Calculated properties

Calculations on a (001)-oriented surface of Mo2Ge3 (molybdenum germanide) (No. 12) (8.0 Å slab) with HSE06 (remark: doubtful: it includes the strain energy of another functional's geometry) yield a γ_surf of 1.72 J m-2.
With HSE06, we obtain for a (010)-oriented surface of Mn-Fe-Co compound MnFe2Co3 (No. 65) (4.0 Å slab) a calculated energy band gap of 0.00 eV.
Calculations on a (10-10)-oriented surface of Y2Fe3Si (yttrium iron silicide) (No. 194) (4.4 Å slab) with r²SCAN yield a magnetization M of 1.12 Bohr magnetons per atom.
Calculations on a neutral vacancy on the bromine sublattice (site 1 of 2) in CsSnFBr2 (No. 2) (relative to the pure elements, supercell of 30 atoms) with r2SCAN+rVV10 (remark: doubtful: it includes the strain energy of another functional's geometry) yield a formation energy E_f of 3.30 eV.
With HSE06, we obtain for the (100) surface of Ca3PdZn8 (C2/m) (13.1 Å film) an electron work function of 3.24 eV.
Calculations on a neutral vacancy on the fluorine sublattice in RbNaPtF6 (rubidium sodium platinum fluoride) (No. 149) (27-atom host supercell) with r²SCAN yield a total spin moment ms of the cell of 1 μB and a highest spin moment of any atom of 0.634 μB.
Calculations on a (10-11)-oriented surface of Co-Ni-Cu compound Co2NiCu2 (No. 166) (4.3 Å slab) with vdW-DF2 yield an electron work function of 4.49 eV.
Calculations on a 2D form of TiSnPtSe6 (titanium tin platinum selenide) (No. 149) (1 ML) with rVV10 yield an energy of cleavage of 0.38 J m-2.
With HSE06, we obtain for a (010)-oriented surface of Pd-Ni compound Pd13Ni2 (No. 2) (12.6 Å slab) a magnetization M of 0.50 Bohr magnetons per atom.
Calculations on a (101)-oriented surface of Ra2TeF2 (No. 139) (8.5 Å slab) with HSE06 yield a mean NN distance of 2.795 Å, a film thickness (nucleus to nucleus) of 6.765 Å and a shortest interatomic distance of 2.562 Å.
Calculations on lutetium replacing hafnium (next to 4 S and 2 Se) in Hf3TiS7Se (No. 8) (1 of 9 replaced) with r2SCAN+D3(BJ) yield a lattice constant a of 13.26 Å, a unit cell dimension b of 3.601 Å, a cell length c of 12.51 Å, a ⟨d⟩ from the doped site to its 6 NNs of 2.657 Å and an atomic volume change ΔΩ/Ω0 of -0.180 %.
With LDA, we obtain for BeCu2Br4 (beryllium copper bromide) (No. 121) a calculated max. energy gap near EF of 1.272 eV and a calculated E_LUMO − E_HOMO of 1.272 eV.
Calculations on a neutral Hf-on-Pt antisite (site 2 of 2) in ScHfPt4Si2 (Amm2) (32-atom cell) with optB88-vdW yield a density of states within about 0.4 eV of the Fermi energy of 0.386 states/eV per atom.
Calculations on Bi substituting for Sb in Al4As3Sb (I-42m) (1 in 4) with PBEsol yield a calculated max. energy gap near EF of 0.948 eV and a calculated E_LUMO − E_HOMO of 0.948 eV.
Calculations on thortveitite-type lutetium disilicate with HSE06 yield a lattice constant a of 6.763 Å, a unit cell dimension b of 8.872 Å, a cell length c of 4.732 Å and a lattice parameter β (conventional cell) of 102.1 degrees. When it is measured, a = 6.762, b = 8.835, c = 4.711 Å (293 K, X-ray diffraction, on the paper's own axes).
With optB88-vdW, we obtain for a (010)-oriented surface of Cr-Co compound CrCo5 (No. 8) (6.2 Å slab) (remark: doubtful: the cells may be in different spin or electronic states, so their differences needn't come from the stated change) a magnetization M of 1.12 Bohr magnetons per atom.
With r²SCAN, we obtain for Na substituting for Sr in CsSrCO3F (Amm2) (1 in 4) a lattice constant a of 4.908 Å, a unit cell dimension b of 5.405 Å, a cell length c of 9.362 Å, a ⟨d⟩ from the doped site to its 8 NNs of 2.703 Å and an atomic volume change ΔΩ/Ω0 of 0.481 %.
With r²SCAN, we obtain for a neutral vacancy on the francium sublattice in Fr2KAgF6 (francium potassium silver fluoride) (No. 225) (30-atom host supercell) an average displacement of first-nearest-neighbor atoms away from the defect site of 0.116 Å and a maximum host-atom displacement of 0.294 Å.
With PBEsol, we obtain for the Y-Ir-Sn compound YIrSn (No. 62) a V/N of 20.7 Å³/atom.
Calculations on sulfur replacing nitrogen (next to 6 Mo) in TiMo3N4 (titanium molybdenum nitride) (No. 194) (1 of 16 replaced) with rVV10 yield a density of states within about 0.4 eV of the Fermi energy of 0.509 states/eV per atom.
With r²SCAN, we obtain for a (11-20)-oriented surface of Mg4Pt2GaGe (magnesium platinum gallium germanide) (No. 187) (6.5 Å slab) a density of states within about 0.2 eV of the Fermi energy of 0.394 states/eV per atom.
Calculations on a (001)-oriented surface of Ti-Pd compound TiPd2 (No. 139) (8.6 Å slab) with HISS yield an electron work function of 4.71 eV.
With AM05, we obtain for BaSr3Bi2S (barium strontium bismuth sulfide) (No. 107) an orientationally averaged effective hole mass (harmonic average) of 0.191 m_e and a frequency of the highest optical mode at Γ in the computed cell of 325.3 cm⁻¹.
With v2-sregTM, we obtain for neutral carbon in an interstitial position in Ta-Pt-Al compound Ta2Pt9Al (No. 123) (24-atom host supercell) a density of states within about 0.4 eV of the Fermi energy of 0.484 states/eV per atom.
Calculations on a neutral Ti-on-Zr antisite (site 1 of 2) in Zr3Ti3Au2 (Pmm2) (32-atom cell, from the pure elements) with r2SCAN+D3(BJ)+SOC (remark: doubtful: it includes the strain energy of another functional's geometry) yield a formation energy E_f of 0.17 eV.
Calculations on the Sr-Pt-In compound SrPtIn4 (No. 63) with BEEF-vdW yield a density of states within about 0.4 eV of the Fermi energy of 0.388 states/eV per atom.
With r2SCAN+D3(BJ)-ATM, we obtain for Re substituting for Lu in fergusonite LuNbO4 (C2/c) (1 in 4) a calculated max. energy gap near EF of 2.140 eV and a calculated E_LUMO − E_HOMO of 0.239 eV.
With PBEsol, we obtain for KHBr2 (No. 140) a C44 of 5.32 GPa, a VRH Poisson's ratio of 0.268, an isotropic aggregate VP of 2.729 km/s, a vt (polycrystal) of 1.535 km/s and an elastic-constant Debye temperature TD of 169.2 K.
With HSEsol, we obtain for arsenic replacing tin in Pt-Zn-Sn compound Pt2Zn3Sn2 (No. 194) (1 of 12 replaced) a density of states within about 0.4 eV of the Fermi energy of 0.224 states/eV per atom.
With PBEsol, we obtain for Hf2Pt2AlSb (hafnium platinum aluminum antimonide) (No. 122) (remark: doubtful) an orientationally averaged effective hole mass (harmonic average) of 0.596 m_e.
With HSE06, we obtain for a neutral Ag-on-Cu antisite (4-fold site) in Sr2AgCu3As4 (P-4m2) (30-atom cell) a density of states within about 0.4 eV of the Fermi energy of 0.276 states/eV per atom.
Calculations on strontium zincate (SrZnO2) (No. 63) with rigid-ion Morse (force field) (remark: doubtful: the cell is unstable against strain in DFT) yield a bulk modulus K of 97 GPa.